First-principles data

PBEsol gives Lu2TeH4 (R-3m, rhombohedral) (remark: doubtful) a mean electron effective mass of 0.58 m_e.
HSE06+D3(BJ) gives Ga2Mg2Se5 (P-3m1, trigonal) (in the unit cell of Mg2Al2Se5) a calculated band gap of 1.49 eV.
PBEsol gives GaIn2Cd3P3Se3 (Cm, monoclinic) (P = 3 GPa) (remark: without LO-TO splitting) a highest zone-center phonon frequency of 369 cm-1.
HSE06 gives Mn2BaSb2 (I4/mmm, tetragonal) (uniaxial strain ε = +1% along [100]) (remark: not the ground state) a calculated band gap of 0.00 eV. In experiments on unstrained Mn2BaSb2 (tetragonal ThCr2Si2-type, I4/mmm), the band gap is 0.41 eV (four-probe electrical resistivity).
r2SCAN gives scandium monogermanide (ScGe) (Cmcm, orthorhombic) ((001)-plane biaxial strain: -0.8%) (remark: without LO-TO splitting) a highest zone-center phonon frequency of 270 cm-1.
OFR2 predicts that Ni4InAl3 (P4/mmm) (remark: doubtful: it includes the strain energy of another functional's geometry) has a formation energy of -0.53 eV/atom.
PBEsol gives Cr2LaSi2C (P4/mmm, tetragonal) (remark: without LO-TO splitting) a highest zone-center phonon frequency of 550 cm-1.
HSE06+D3(BJ) gives CN6O (Pnma) (remark: without LO-TO splitting) a highest zone-center phonon frequency of 2355 cm-1.